Computed values

| Compound | Space group | Case | Functional | Remark | Result | experimental value |
|---|---|---|---|---|---|---|
| hafnium silicate | #65 | uniaxial [001] strain of -1.5% | PET-OMat-S (machine-learned potential) | - | cell volume per atom 10 A^3/atom | unstrained HfSiO4 (I41/amd): volume 10.73 Å³/atom (diffraction) |
| hafnium nitride | #194 | - | MS2 | - | N(E) within ~0.2 eV of EF 0.252 states/eV per atom | - |
| CdHgZn2Te4 | #8 | - | Stillinger-Weber (force field) | - | VRH shear modulus G 18.60 GPa; VRH-averaged elastic modulus E 49.39 GPa | - |
| zinc-blende ZnS | F-43m | +1.6% uniaxial strain along [001], other dimensions held | Stillinger-Weber (force field) | without LO-TO splitting | highest Γ-point phonon frequency 467 1/cm | unstrained ZnS (F-43m): highest zone-centre phonon 277 cm⁻¹ (Raman scattering at room temperature) |
| cubic magnesium germanide | - | - | DFT-LDA | - | VRH shear modulus G 47.45 GPa; VRH-averaged elastic modulus E 111.2 GPa; elastic tensor component C11 119.8 GPa; elastic tensor component C12 24.66 GPa; elastic tensor component C44 47.35 GPa; Poisson's ratio νH in the Hill approximation 0.171 | shear modulus 46.9 GPa (single crystal, isotropic average of measured single-crystal elastic constants), C11 117.9 GPa (sound velocities), C12 23 GPa (sound velocities), C44 47 GPa (single crystal, 298 K, adiabatic) |
| EuNb6Sn4Ge | #166 | - | PBE+U | - | a 5.785 Å; cell length c 53.06 Å | - |
| YTaO4 | P-4m2 | - | GGA-PBEsol | doubtful | effective mass of electrons 0.65 mₑ | - |
| AuAg2Sn3 | #42 | uniaxial [100] strain of -1% | PBE+D3(BJ) | - | cell volume per atom 22 A^3/atom | - |
| Ag2PdSn | #6 | - | GGA-PBEsol | - | N(E) within ~0.2 eV of EF 0.359 states/eV per atom | - |
| SnPt4Se10 | - | 2D sheet | GGA-PBEsol | - | electron affinity 4.4 eV | - |
| ScCa2TaO6 | Pmm2 | - | GGA-PBEsol | doubtful | effective mass of electrons 0.79 mₑ | - |
| InBP2 | #156 | - | PET-MAD-S 1.6 (machine-learned potential) | - | bulk modulus B 89 GPa | - |